Calculated properties

r2SCAN run on InBP2 (No. 160), using the GaBP2 cell parameters finished: density of states within about 0.2 eV of the Fermi energy = 0.056 states/eV per atom
LDA run on fluorite-type MgF2 finished: calculated direct band gap = 7.154 eV [experiment: MgF2 (P42/mnm): band gap = 12.4 eV (reflectance)]
EAM (force field) run on FeCo2Ni (No. 65), -1.5% isotropic strain within the (001) plane finished: volume = 11.0 Å3/atom
r2SCAN run on ilmenite-type MnGeO3 finished: largest single-site spin moment (m_max) = 4.507 Bohr magnetons [experiment: ordered moment = 4.6 μB (for Mn, 4.2 K, time-of-flight neutron powder diffraction)]
PBE run on MoVS4 (No. 164) finished: density of states within about 0.4 eV of the Fermi energy = 0.295 states/eV per atom, spin polarization near the Fermi level = -16.00 %, largest single-site spin moment (m_max) = 0.611 Bohr magnetons
PBE run on Cd2AsBr, sheet, +0.8% uniaxial strain in its plane, at right angles to a shortest lattice vector finished: vacuum work function = 4.57 eV
LDA (VWN) run on ordered Hf0.5Ti0.5Si2 (No. 38), uniaxial strain ∥ [100]: +0.75% finished: density of states within about 0.2 eV of the Fermi energy = 0.240 states/eV per atom
B3LYP run on CuSbS2 (No. 62) finished: calculated direct band gap = 2.286 eV [experiment: smallest direct gap = 1.45 eV (powder, diffuse reflectance)]
rev-vdW-DF2 run on Na2AlBC2 (No. 187) (remark: doubtful: it includes the strain energy of another functional's geometry) finished: formation enthalpy = 0.33 eV per atom
SevenNet-l3i5 (machine-learned potential) run on RuCoNi2B4 (No. 6) finished: softest optical mode frequency at q = 0 (negative if unstable) = 116.3 cm-1
PBE run on HfSnCl8 (No. 3) (remark: doubtful) finished: hole effective mass mh* harmonically averaged over directions = 2.506 m₀
PBE+D3(BJ) run on SnO (No. 31), under biaxial strain of +1% in the (010) plane, other dimensions fixed (remark: without LO-TO splitting) finished: top zone-centre optical mode = 467 cm-1